First-principles data

In experiments on Os (P63/mmc) at ambient pressure, the band gap is 0 eV (a metal, no gap). With DFT-PBEsol, we obtain for hcp osmium (at 4 GPa) a calculated bandgap of 0.00 eV. With DFT-PBE, we obtain for Hg4SSe2Te in P3m1 a modulus of rigidity (Hill average) of 13.00 GPa, a VRH-averaged elastic modulus E of 35.24 GPa, a C11 of 58.42 GPa, a C12 of 34.70 GPa, a C13 of 27.44 GPa and a C33 of 70.27 GPa. Calculations on LaAgAl3 in I4mm with rev-vdW-DF2 yield an electronic DOS in a window of about ±0.2 eV centered on the Fermi energy of 0.280 states/eV per atom. Calculations on BeTiN2 in P-6m2 with DFT (LDA) (remark: doubtful: it includes the strain energy of another functional's geometry) yield a formation energy from the elements of -0.66 eV/atom. With DFT-PBE, we obtain for Zn5S3Se2 in Cm (+2% uniaxial strain along [001]) a directional harmonic mean hole mass ⟨1/m_h*⟩⁻¹ of 0.308 m₀, an E(ε) − E(0) of 2.632 meV/atom and a uniaxial normal stress (compression negative) of 2.050 GPa. Measurements on ZnGa2Se4 (I-4) find a band gap of 2.2 eV (defect chalcopyrite, 298 K, approximate). Calculations on defect chalcopyrite ZnGa2Se4 in I-4 with HSE06@PBE yield a calculated bandgap of 2.21 eV. Calculations on Cd2SeTe in R3m (-3% biaxial strain in the (0001) plane) with PET-OMat-S (machine-learned potential) yield a lowest q = 0 optical phonon frequency ν_opt (minus sign if imaginary) of 29.16 cm^-1. With DFT-PBE, we obtain for AgNaCl2 in R-3m (on the lattice of AgCuCl2) a calculated minimum direct energy gap of 2.923 eV. Calculations on cubic LiRhO2 with DFT-PBE yield a density of 5.994 g/cm3, an average nearest-neighbour interatomic distance of 2.110 Å, a cell length a of 8.567 Å and an average of the 6 shortest interatomic distances from the Rh site of 2.077 Å. With DFT-PBE, we obtain for AuCuSnBi in P3m1 a formation energy from the elements of -0.05 eV/atom. With DFT-PBE, we obtain for RbKRhF6 in F-43m (remark: doubtful: it includes the strain energy of another functional's geometry) a formation energy from the elements of -2.22 eV/atom. Measurements on HfSiO4 (hafnon, zircon type, I41/amd) find a density of 7 g/cm³. Calculations on HfSiO4 in P-6m2 with DFT-PBEsol yield a cell length a of 5.811 Å, a cell length c of 9.415 Å, a density of 3.264 g/cm3 and an average nearest-neighbour interatomic distance of 1.698 Å.